Simulation summary

defect chalcopyrite zinc aluminum telluride, iron atom occupying a zinc lattice site (Fe_Zn), 1 out of 5 by GGA-PBEsol (remark: doubtful) → calculated width of the largest electronic gap close to E_F 0.313 eV
orthorhombic MgSc2SnN4 (No. 25), titanium atom occupying a scandium lattice site (Ti_Sc) (site 1 of 2), 1 out of 8 by r²SCAN → calculated width of the largest electronic gap close to E_F 1.073 eV, calculated E_gap (HOMO-LUMO) 0.000 eV
cubic hafnium pyrovanadate (No. 205) by HSEsol → calculated width of the largest electronic gap close to E_F 4.246 eV, calculated E_gap (HOMO-LUMO) 4.246 eV
hexagonal lithium peroxide, rhodium atom occupying a lithium lattice site (Rh_Li) (site 2 of 2), 1 out of 16 by r²SCANh (remark: doubtful) → calculated width of the largest electronic gap close to E_F 1.282 eV, cell spin magnetic moment 0.000 Bohr magnetons [experiment: undoped LiO (P63/mmc): optical gap = 3.0 eV (powder, 295 K, UV/Vis diffuse reflectance)]
tetragonal SrCaCu2F8 (No. 82), neutral lithium interstitial (Li_i), 24-atom simulation cell by r²SCAN → calculated width of the largest electronic gap close to E_F 2.634 eV, calculated E_gap (HOMO-LUMO) 0.000 eV
ilmenite zinc metastannate, rhenium atom occupying a zinc lattice site (Re_Zn), 1 out of 8 by BEEF-vdW → calculated width of the largest electronic gap close to E_F 1.181 eV, calculated E_gap (HOMO-LUMO) 0.463 eV [experiment: undoped ZnSnO3 (R-3): band gap = 3.7 eV (powder, optical absorption)]
orthorhombic Mg2Cd3S4Se (No. 44) by r²SCANh → calculated width of the largest electronic gap close to E_F 2.718 eV, calculated E_gap (HOMO-LUMO) 2.718 eV
SrCaSiO4 (P21/m), neutral Li interstitial, 28-atom cell by TASK → calculated width of the largest electronic gap close to E_F 6.902 eV, calculated E_gap (HOMO-LUMO) 0.000 eV
cubic Sr3CaO4 (No. 221), neutral oxygen vacancy (V_O) (next to 2 Ca and 4 Sr), 32-atom simulation cell by DD-r²SCANH → calculated width of the largest electronic gap close to E_F 3.542 eV, calculated E_gap (HOMO-LUMO) 2.189 eV
monoclinic bismuth selenoiodide (No. 11) by mBEEF → calculated width of the largest electronic gap close to E_F 1.648 eV, calculated E_gap (HOMO-LUMO) 1.648 eV [experiment: BiSeI (Pnma): optical gap = 1.29 eV (roughly, at an unstated temperature, by diffuse reflectance, on a single crystal)]
hexagonal Y3MnAlS7 (No. 173) by r²SCAN (remark: not the ground state) → calculated width of the largest electronic gap close to E_F 1.322 eV, calculated E_gap (HOMO-LUMO) 1.322 eV
monoclinic MgZnSSe (No. 6) by HLE16 → calculated width of the largest electronic gap close to E_F 3.276 eV, calculated E_gap (HOMO-LUMO) 3.276 eV
gamma-Sr2GeSe4 by HISS → calculated width of the largest electronic gap close to E_F 3.220 eV, calculated E_gap (HOMO-LUMO) 3.220 eV [experiment: band gap = 2.0 eV (optical)]
tetragonal MgBeZn2O4 (No. 121), neutral zinc vacancy (V_Zn), 40-atom simulation cell by HSE → calculated width of the largest electronic gap close to E_F 2.804 eV, calculated E_gap (HOMO-LUMO) 0.000 eV, cell spin magnetic moment 2 Bohr magnetons, largest local magnetic moment (spin contribution) 0.352 Bohr magnetons
rhombohedral LN (No. 161) by vdW-DF3-opt1 → calculated width of the largest electronic gap close to E_F 3.547 eV, calculated E_gap (HOMO-LUMO) 3.547 eV [experiment: optical gap = 3.8 eV (single crystal, approximate, absorption edge at 330 nm)]
orthorhombic PdGeS (No. 29), thallium atom occupying a germanium lattice site (Tl_Ge), 1 out of 8 by HSE → calculated width of the largest electronic gap close to E_F 0.219 eV, calculated E_gap (HOMO-LUMO) 0.000 eV
orthorhombic Sc3InN4 (No. 65) by HSE → calculated width of the largest electronic gap close to E_F 1.789 eV, calculated E_gap (HOMO-LUMO) 1.789 eV
Zr2Pt3S5Se5 (P3m1), neutral Zr vacancy (next to 6 S), 45-atom cell by HSE06+D3(BJ) → calculated width of the largest electronic gap close to E_F 0.326 eV, calculated E_gap (HOMO-LUMO) 0.000 eV
trigonal SnGe14Si (No. 156), neutral silicon on the tin site (Si_Sn), 64-atom simulation cell by HSE → calculated width of the largest electronic gap close to E_F 0.361 eV, calculated E_gap (HOMO-LUMO) 0.361 eV
tetragonal KAuC2 (No. 123), neutral carbon on the gold site (C_Au), 32-atom simulation cell by r²SCAN (remark: doubtful) → calculated width of the largest electronic gap close to E_F 0.727 eV
cubic TiS2 (Fd-3m), Rh substituting for Ti, 1 in 16 by HSE → calculated width of the largest electronic gap close to E_F 0.369 eV, calculated E_gap (HOMO-LUMO) 0.000 eV [experiment: undoped TiS2 (CdI2 type, P-3m1): band gap = 0.3 eV (single crystal)]
monoclinic Cu2Ga2S3Te (No. 5), lead atom occupying a gallium lattice site (Pb_Ga), 1 out of 8 by HSE (remark: doubtful: a hybrid seldom loses a moment, so this one has probably kept a false state from its start) → calculated width of the largest electronic gap close to E_F 1.577 eV, calculated E_gap (HOMO-LUMO) 0.000 eV, cell spin magnetic moment 0.000 Bohr magnetons, largest local magnetic moment (spin contribution) 0.000 Bohr magnetons
LiCrBr4, neutral Cr-on-Li antisite in a sheet, 36-atom cell by HSE (remark: doubtful) → calculated width of the largest electronic gap close to E_F 1.522 eV, calculated E_gap (HOMO-LUMO) 1.522 eV
monoclinic SrBi2O4 (No. 12) by vdW-DF-cx → calculated width of the largest electronic gap close to E_F 2.637 eV, calculated E_gap (HOMO-LUMO) 2.637 eV
LuMnO3 (Pnma), Pb substituting for Mn, 12.5% Pb by r²SCAN+rVV10 → calculated width of the largest electronic gap close to E_F 0.319 eV, calculated E_gap (HOMO-LUMO) 0.319 eV [experiment: undoped LuMnO3 (P63cm): band gap = 1.1 eV (single crystal, onset of optical conductivity)]
GeSe2 (I-42d), neutral Se-on-Ge antisite, 30-atom cell by GW (G0W0 from PBEsol) → calculated width of the largest electronic gap close to E_F 1.713 eV, calculated E_gap (HOMO-LUMO) 1.713 eV [experiment: undoped GeSe2 (P21/c): band gap = 2.74 eV (at an unstated temperature)]
Sr3Al2Hf3O12 (R3) by GW (G0W0 from HSE06) → calculated width of the largest electronic gap close to E_F 6.263 eV, calculated E_gap (HOMO-LUMO) 6.263 eV
monoclinic antimony(III) sulfide (No. 14), arsenic atom occupying an antimony lattice site (As_Sb) (site 1 of 2), 1 out of 16 by DD-r²SCANH → calculated width of the largest electronic gap close to E_F 2.483 eV, calculated E_gap (HOMO-LUMO) 2.483 eV [experiment: undoped Sb2S3 (orthorhombic): band gap = 1.7 eV (0 K, approximate)]
Sn5O6 (P21/c), Se substituting for O (site 2 of 3), 1 in 24 by DD-RSH-CAM → calculated width of the largest electronic gap close to E_F 2.458 eV, calculated E_gap (HOMO-LUMO) 2.458 eV
rhombohedral KTlI2 (No. 166) by HSE → calculated width of the largest electronic gap close to E_F 3.817 eV, calculated E_gap (HOMO-LUMO) 3.817 eV
monoclinic La3AgO6 (No. 10), selenium atom occupying an oxygen lattice site (Se_O) (next to 4 La), x_Se = 8.33% by HSE → calculated width of the largest electronic gap close to E_F 2.036 eV, calculated E_gap (HOMO-LUMO) 1.093 eV
rhombohedral CsTlCl2 (No. 160), cadmium atom occupying a thallium lattice site (Cd_Tl), x_Cd = 14.3% by HSE → calculated width of the largest electronic gap close to E_F 2.265 eV, calculated E_gap (HOMO-LUMO) 1.402 eV, cell spin magnetic moment 1 Bohr magnetons, largest local magnetic moment (spin contribution) 0.413 Bohr magnetons